{"compound": "KSbP2S6", "space_group": "P1", "method": "r²SCAN", "modulus of rigidity [GPa]": 5, "Young's modulus E [GPa]": 12}
{"compound": "Li4H", "space_group": "R-3m", "system": "spin-orbit: if heavy", "method": "r²SCAN", "e-ph-limited resistivity at 300 K, minimised over current direction [μΩ·cm]": 10.39, "electrical resistivity anisotropy ratio (max/min)": 2.72, "ρph(77 K) from Ziman's formula (r2SCAN, with any SOC correction) [μΩ·cm]": 1.41, "(1/ρ)(dρ/dT) of the phonon-limited resistivity at 300 K in r2SCAN with any SOC correction [% per K]": 0.413, "Drude relaxation time at 300 K (r2SCAN, with any spin-orbit correction) [fs]": 12.3, "r2SCAN plasma energy including any spin-orbit correction [eV]": 5.50}
{"compound": "AlFeF6", "space_group": "No. 148", "method": "r2SCAN+U", "E_form [eV/atom]": -3.2}
{"compound": "RhP2 (rhodium diphosphide)", "space_group": "No. 61", "method": "HSE", "calculated lowest direct bandgap [eV]": 1.03}
{"compound": "TiCaGe2Se6", "space_group": "No. 146", "method": "r²SCAN", "E_form [eV/atom]": -0.9}
{"compound": "BaFe2O4 (barium monoferrite)", "space_group": "No. 14", "method": "r2SCAN+U", "net magnetization [μB/atom]": 0.0}
{"compound": "Mo2O3 (molybdenum sesquioxide)", "space_group": "No. 182", "method": "r2SCAN+U", "maximum on-site magnetic moment [μB]": 1.68, "net magnetization [T]": 0.00, "lowest energy among non-FM spin configurations, referenced to FM [meV per magnetic atom]": -401}
{"compound": "Ra2Ge", "space_group": "No. 62", "method": "r²SCAN", "D_calc [g/cm3]": 6.74, "ΔE vs. competing phases [meV per atom]": -51, "E_coh [eV/atom]": 2.74, "N(EF) [per eV per atom]": 0.01}
{"compound": "Ti9Ge2N8", "space_group": "P-3m1", "method": "r²SCAN", "B0 [GPa]": 240}
{"compound": "Ba(IO3)2·H2O", "space_group": "P-1", "method": "r2SCAN+rVV10", "B0 [GPa]": 39, "experiment": "BaH2I2O7 (C2/c): bulk modulus = 37.2 GPa (single crystal, 295 K, high-pressure single-crystal X-ray diffraction to 15 GPa)"}
{"compound": "AuPdHf", "space_group": "No. 107", "method": "r2SCAN, from the Fermi surface", "⟨ωp⟩ [eV]": 4.59}
{"compound": "InAlSb2", "space_group": "R3m", "system": "temperature: 600, bands: hse06, carriers: holes, doping: 19", "method": "strained cells' stresses (r2SCAN+rVV10)", "longitudinal modulus CL as entered in AMSET [GPa]": 87}
{"compound": "TiIr3O8", "space_group": "Immm", "method": "r²SCAN", "average volume per atom [A^3/atom]": 11}
{"compound": "Ag4Li2Te3", "space_group": "No. 164", "method": "r2SCAN+D4", "average volume per atom [A^3/atom]": 24}
{"compound": "Mo3S3Br", "space_group": "No. 148", "method": "optB86b-vdW", "E_form [eV/atom]": -0.7}
{"compound": "In27Cs8Sb19", "space_group": "No. 146", "method": "r2SCAN+rVV10", "E_form [eV/atom]": -0.4}
{"compound": "TaAgCa2O6", "space_group": "No. 11", "method": "Boltzmann transport at a constant relaxation time (r2SCAN's bands fitted to HSE06's, with spin-orbit coupling)", "hole conductivity effective mass at p = 10²¹ cm⁻³ and 600 K [m₀]": 2.60, "S (p-type, 10²¹ cm⁻³, 600 K, constant τ) [μV K⁻¹]": 193, "ratio of the maximum n-type power factor along the best axis to the worst-axis power factor at the same carrier concentration and 600 K": 384.4, "best-to-worst-axis S²σ ratio at 600 K, at the hole concentration that maximizes the best-axis S²σ": 13.3, "electron complexity factor at 600 K and n = 10²¹ cm⁻³": 1.3, "Fermi surface complexity factor at a hole concentration of 10²¹ cm⁻³ and 600 K": 2.3}
{"compound": "ordered CdIn2SnAs0.5P3.5", "space_group": "No. 8", "system": "temperature: 300", "method": "Boltzmann equation in r2SCAN+rVV10", "isotropically averaged lattice contribution to the thermal conductivity at 300 K (vdW-corrected r2SCAN) [W/m·K]": 20.6, "worst-direction phonon thermal conductivity kph at 300 K (Boltzmann transport, r2SCAN) [W/m·K]": 19.76, "lattice thermal conductivity anisotropy ratio κ_max/κ_min at 300 K (BTE, r2SCAN)": 1.11, "mean phonon Γ/ω at 300 K (r2SCAN BTE) [%]": 0.48, "off-diagonal fraction κOD/κL at 300 K (BTE, r2SCAN) [%]": 0.47}
{"compound": "Pd16Se7", "space_group": "No. 217", "method": "r2SCAN, quasi-harmonic to first order", "average linear CTE at 300 K (r2SCAN) [×10⁻⁶ K⁻¹]": 11.1, "r2SCAN average linear TEC in the range 300–1000 K [×10⁻⁶ K⁻¹]": 11.5, "r2SCAN Grüneisen parameter γ at 300 K": 1.78, "r2SCAN thermal pressure coefficient at 300 K [MPa/K]": 4.14}
{"compound": "Cu14ZnSi4", "space_group": "I-42d", "system": "(211) surface", "method": "r²SCAN", "surface energy per unit area [J m⁻²]": 1.5}
{"compound": "Sr2MgH4F2", "space_group": "I4/mmm", "method": "r²SCAN", "minimum splitting between the top two valence bands near the VBM [eV]": 1.37, "hole effective mass in the lightest direction [m₀]": 0.90, "largest principal effective mass of holes [m₀]": 1.08, "absolute VBM offset between spin channels [eV]": 0.00, "splitting between the top two valence bands at the VBM [eV]": 1.53}
{"compound": "sphalerite-type cadmium telluride", "method": "a thermal average over PBEsol's bands (fitted to HSE06's, with spin-orbit coupling)", "m*h,cond (HSE06 bands) [m₀]": 0.534}
{"compound": "AsPO4", "space_group": "R3", "system": "gap: G0W0", "method": "the Bethe-Salpeter equation (on r2SCAN's bands)", "Bethe-Salpeter binding energy Eb of the first singlet exciton [eV]": 1.087, "E(first bright exciton) − E(S1) [meV]": 0.000, "energy of the first non-dark singlet exciton relative to the lowest singlet [meV]": 0.000, "total oscillator strength f_tot of the first bright exciton [per nm³]": 7.61, "lowest bright exciton oscillator strength for optimally polarised light [per nm³]": 11.4, "E(S1) − E(T1) [meV]": 875.3}
{"compound": "ordered BeSe0.8S0.2", "space_group": "No. 156", "method": "r2SCAN+rVV10", "D_calc [g/cm3]": 3.95, "ΔE vs. competing phases [meV per atom]": 11, "E_coh [eV/atom]": 4.32}